DFT results

[PBEsol] rhombohedral Cd4BeSe5 in R3m: compression modulus = 54 GPa
[PBEsol] hexagonal titanium nickel tin in P63/mmc: cell volume per atom = 15.4 A^3/atom; vs observed: TiNiSn (F-43m): volume = 17.44 Å³/atom (diffraction)
[sX-LDA] hexagonal AuCaSb in P63mc, under uniaxial strain of +2.4% in the [1-100] direction: density of electronic states g(E) within roughly 0.2 eV on either side of the Fermi level = 0.035 states/eV per atom
[SCAN] La3Zn2Ge in P4/mmm: calculated VBM–CBM gap = 0.00 eV
[PBEsol] SrIr2As2 in I4/mmm: compression modulus = 101 GPa
[HSE06] rhombohedral Zn4HgTe5 in R3m, 0.5 GPa: calculated VBM–CBM gap = 1.32 eV
[r2SCAN+D3(BJ)] trigonal PtSnZrS6 in P3m1: cell volume per atom = 21.4 A^3/atom
[HSE06] CsCuGe2 in P42/mmc: calculated direct gap E_g,dir = 1.272 eV